Simulation summary

S$_{2}$Zr (space group P2$_{1}$/c, No. 14) (+1.2% isotropic strain within the (001) plane) was studied in GFN1-xTB (tight binding), where its average volume per atom equals 21.2 Å^3/atom. Within PET-OMAD-S (machine-learned potential), Ge$_{3}$Ta$_{5}$ (space group I4/mcm, No. 140) (+0.5% isotropic strain within the (001) plane) is found to have an average volume per atom of 16.4 Å^3/atom. LiZnP (space group F-43m) was studied in vdW-DF-C09, where its average volume per atom equals 15.6 Å^3/atom. As measured, it has a volume of 16.08 Å³/atom (diffraction). Within DFT (PBE), ordered NbAs$_{0.25}$P$_{0.75}$ (space group Cm, No. 8) (+0.8% isotropic strain within the (100) plane) is found to have an average volume per atom of 16.5 Å^3/atom.